Computed values

Calculations on RbK2ReO4 [I-4] (+1.6% biaxial strain parallel to (001)) with HSE yield a calculated direct gap E_g,dir of 3.475 eV, an E_strain of 1.949 meV per atom and a ⟨σ_∥⟩ (tension positive) of 0.949 GPa.
With HSE06+D3(BJ), we obtain for Hf3S3SeTe2 [P31m] a calculated direct gap E_g,dir of 1.591 eV.
Calculations on Rb2NaCdF6 [Fm-3m] with r²SCAN yield a volume of 16.5 A^3/atom.
With HISS, we obtain for W2Rh [Fd-3m] (lattice fixed to that of Cr2Rh) a calculated E_gap of 0.00 eV.
With GGA-PBEsol, we obtain for rubidium silver bismuth chloride (Rb2AgBiCl6) [Fm-3m] an electron effective mass m* of 0.37 m_0.
With r²SCAN, we obtain for ordered Mg0.75Zn0.25O [P4/mmm] a ρ of 4.476 g/cm^3, an average nearest-neighbor distance of 2.098 Å, a unit cell dimension a of 2.984 Å, a lattice constant c of 8.430 Å and a closest interatomic contact involving zinc of 2.110 Å.
Experimentally, SnO2 (tetragonal, P42/mnm) has a density of 7 g/cm³. With r²SCAN, we obtain for tin dioxide (SnO2) [Pnma] a ρ of 6.327 g/cm^3, an average nearest-neighbor distance of 2.051 Å, a unit cell dimension a of 10.10 Å, a unit cell dimension b of 3.194 Å, a lattice constant c of 4.908 Å and a mean bond length between the Sn site and its 6 nearest neighbours of 2.077 Å.
Experiment gives unstrained HfS2 (P-3m1) a band gap of 1.9 eV. With M05, we obtain for 1T-hafnium disulfide (+1.2% axial strain in the [1-100] direction) a calculated E_gap of 2.78 eV.
With DD-RSH-CAM, we obtain for BeAg2TiS4 [I-42m] a calculated direct gap E_g,dir of 2.723 eV.
With PET-OMat-S (machine-learned potential), we obtain for Ti3RhCo2 [P4/mmm] a volume of 13.9 A^3/atom.
With PET-OMat-S (machine-learned potential), we obtain for MgRhCu2 [P4/mmm] a ΔE_f of -0.20 eV per atom.
With vdW-DF3-opt1, we obtain for ZrIr2Zn [P4/mmm] (remark: doubtful) an avg. Fermi velocity v_F of 5.642 10⁵ m/s.
With r²SCAN, we obtain for Ta5Pt [Cmmm] (lattice fixed to that of V5Pt) a lowest optical phonon frequency at Γ (imaginary shown as negative) of 125.7 cm-1.
In experiments on GeSe (Pnma), the volume is 22.57 Å³/atom (diffraction). Calculations on germanium selenide (GeSe) [I4/m] with rVV10 yield a volume of 29.2 A^3/atom.
With MACE-MPA-0 (machine-learned potential), we obtain for CsLi2RhCl6 [R-3] (remark: without LO-TO splitting) a highest Γ-point phonon frequency of 309 cm-1.
With r²SCAN, we obtain for Pt4AlGa3Ge4 [P-43m] (+2% axial strain in the [001] direction) a calculated E_gap of 0.00 eV.